GGA-PBEsol predicts that HfTi3O8 [P2] has a mean atomic volume of 10.6 Å³ per atom. GGA-PBE gives InN₄ScY₂ [R3m] (-2.4% biaxial strain in the (0001) plane) a (0001) out-of-plane strain of 1.248 %. GGA-PBE gives chlorargyrite (silver chloride) a lattice parameter a of 5.606 angstrom, a density ρ of 5.404 g cm⁻³ and a nearest-neighbor distance averaged over all atoms of 2.803 angstrom. When it is measured, a = 5.54 Å and the density is 5.56 g/cm³ (face centered cubic). CHGNet 0.3.0 (machine-learned potential) predicts that SiO₂ (silica) [Cc] has a mean atomic volume of 15.9 Å³ per atom. As measured, it has a volume of 14.74 Å³/atom (diffraction). r²SCAN+D3(BJ) predicts that W2Se3S [Cm] (+2.4% biaxial strain in the (001) plane) has a strain energy per atom of 17.14 meV per atom and a ⟨σ∥⟩ (tension positive) of 5.608 GPa. MACE-MPA-0 (machine-learned potential) gives TiN [P63/mmc] a mean atomic volume of 9.4 Å³ per atom. Measurements on TiN (Fm-3m) find a volume of 9.49 Å³/atom (diffraction). rev-vdW-DF2 gives Ge₃Se₄Sn [Pm] (+3.38% shear strain between [010] and [001]) an electron effective mass of 0.23 m0. PET-MAD-S 1.6 (machine-learned potential) predicts that a two-dimensional crystal of MoSeTe (remark: without LO-TO splitting) has an ω_max(Γ) of 314 cm^-1.